| formula | symmetry | case | method | remark | result | expt. |
|---|---|---|---|---|---|---|
| cubic CsCdCl₃ | Pm3̄m | - | DFT-HSE06 | - | heat of formation -1.60 eV per atom | CsCdCl3 (6-layer polytype, P63/mmc): formation enthalpy = -873 kJ/mol, or -1.81 eV/atom (powder, 298.1 K, solution calorimetry) |
| NaRb₄NBr₂ | R3̄m | - | DFT-PBEsol | - | near-Fermi-level density of states (DOS, window half-width ≈ 0.2 eV) 0.628 states/eV per atom | - |
| BaGa | R3̄m | +3% uniaxial strain along [11-20] | BEEF-vdW | - | lowest zone-center optical phonon frequency (negative if imaginary) 40.12 cm-1 | - |
| ordered In₀.₅Al₁.₅NAs | P3m1 | - | PET-OMAD-S (machine-learned potential) | without LO-TO splitting | highest-frequency Γ mode without LO–TO splitting 665 cm-1 | - |
| Nb₂Mo₃ | R3̄m | at 2 GPa | DFT-r2SCAN | - | lowest zone-center optical phonon frequency (negative if imaginary) 202.6 cm-1 | - |
| LaYPd₂O₅ | Pm | - | DFT-PBEsol | - | relative permittivity εr (electronic contribution, averaged over directions) 7.491; directionally averaged long-wavelength refractive index 2.737 | - |
| PdNi₂Al | P4/mmm | - | PBEsol+DMFT | - | highest long-lived on-site d-electron moment in the paramagnetic (PM) phase 0.230 μB; largest instantaneous d-shell moment m_inst 1.009 μB; mass enhancement m*/m 1.856 | - |
| ilmenite-type MgGeO₃ | - | - | DFT-HSE06 | - | calculated Eg^dir 6.152 eV | MgGeO3 (Pbca): optical gap = 5.68 eV (polycrystal, 295 K, diffuse reflectance) |
| gamma-CuTi-type TiAg | - | - | PBEsol+DMFT | - | highest long-lived on-site d-electron moment in the paramagnetic (PM) phase 0.087 μB; largest instantaneous d-shell moment m_inst 1.673 μB; mass enhancement m*/m 1.134 | - |
| MgZn₂SSe₂ | Immm | - | PET-MAD-S 1.6 (machine-learned potential) | - | average volume per atom 18.5 Å³ per atom | - |
| La₆Zn₄AlSi | I4/mmm | - | OFR2 | - | calculated VBM–CBM gap 0.00 eV | - |
| Ca₃GaO | Pm3̄m | - | DFT-r2SCAN | - | near-Fermi-level density of states (DOS, window half-width ≈ 0.4 eV) 0.529 states/eV per atom | - |